Simulation summary

Ca2 Mg1 Pd2 in Immm, under biaxial strain of +0.8% in the (001) plane; DFT (PBEsol) (remark: without LO-TO splitting); highest zone-center phonon 278 cm⁻¹
Al3 Nb1 Ru4 in Pmmm; SevenNet-0 (machine-learned potential) (remark: without LO-TO splitting); highest zone-center phonon 343 cm⁻¹
Ag3 Sc2 in I4/mmm, pressure: 5 GPa; HSE06 hybrid DFT (remark: without LO-TO splitting); highest zone-center phonon 250 cm⁻¹
Cs2Cd2SSe2 in C2/m, +1% biaxial strain in the (100) plane; SevenNet-0+D3(BJ) (machine-learned potential) (remark: without LO-TO splitting); highest zone-center phonon 286 cm⁻¹
HgCd5S4Te2 in R3; r2SCAN meta-GGA (remark: without LO-TO splitting); highest zone-center phonon 272 cm⁻¹
Ag1 Cd2 Sc1 in Fm-3m, at the lattice parameters of ScAgZn$_{2}$; DFT (PBEsol) (remark: without LO-TO splitting); highest zone-center phonon 286 cm⁻¹
As1 Bi2 P1 Sc4 in P2/m; HSE06 hybrid DFT (remark: without LO-TO splitting); highest zone-center phonon 280 cm⁻¹
LuMn2Si2 in I4/mmm; MACE-MPA-0 (machine-learned potential) (remark: without LO-TO splitting); highest zone-center phonon 367 cm⁻¹
PdSiS3 in C2/m, -2.25% uniaxial strain along [010], other dimensions held; r2SCAN+rVV10 (remark: without LO-TO splitting); highest zone-center phonon 583 cm⁻¹
Cd4HgS4Te in Imm2, +2% biaxial strain in the (001) plane, other dimensions held; PET-OMat-S (machine-learned potential) (remark: without LO-TO splitting); highest zone-center phonon 243 cm⁻¹
Ge1 N3 Sr3 in R-3; DFT (PBEsol) (remark: without LO-TO splitting); highest zone-center phonon 579 cm⁻¹
HfSeH2 in R3m; PET-OMAD-S (machine-learned potential) (remark: without LO-TO splitting); highest zone-center phonon 1394 cm⁻¹
Li3 Sb1 Se2 Te2 in Cmm2; GAM (remark: without LO-TO splitting); highest zone-center phonon 320 cm⁻¹
Cl2 O1 Se1 in P2$_{1}$/m; DFT-LDA (remark: doubtful: it relaxed to a cell whose proportions differ from the given one's by over 8%; without LO-TO splitting); highest zone-center phonon 922 cm⁻¹
8H-silicon carbide; DFT (PBEsol) (remark: without LO-TO splitting); highest zone-center phonon 943 cm⁻¹; vs measured: SiC (3C (zinc blende), F-43m): highest zone-centre phonon 797.5 cm⁻¹ (292 K, FTIR reflectance)
Mo9 Nb1 W2 in Immm, under biaxial strain of -0.75% in the (010) plane; DFT (PBEsol) (remark: without LO-TO splitting); highest zone-center phonon 272 cm⁻¹
C1 Si2 Sn5 in P3m1, pressure: 2 GPa; GFN1-xTB (tight binding) (remark: without LO-TO splitting); highest zone-center phonon 810 cm⁻¹
Ir1 Pt4 in I4/m; DFT (PBEsol) (remark: without LO-TO splitting); highest zone-center phonon 180 cm⁻¹
Li1 Na1 S4 Ta2 in P-3m1, under biaxial strain of -1.5% in the (0001) plane; r2SCAN meta-GGA (remark: without LO-TO splitting); highest zone-center phonon 436 cm⁻¹
Y4Hf3ZrAs4 in C2/m; PET-OMat-S (machine-learned potential) (remark: without LO-TO splitting); highest zone-center phonon 217 cm⁻¹
C1 Ge3 Hf1 Si3 in Pmm2; HSEsol (remark: without LO-TO splitting); highest zone-center phonon 699 cm⁻¹
O1 Te5 Zn6 in Pm; r2SCAN meta-GGA (remark: without LO-TO splitting); highest zone-center phonon 458 cm⁻¹
Ag4 La1 Zn2 in I4/mmm; DFT (PBEsol) (remark: without LO-TO splitting); highest zone-center phonon 186 cm⁻¹
VGaO3 in R-3; r2SCAN meta-GGA (remark: without LO-TO splitting); highest zone-center phonon 697 cm⁻¹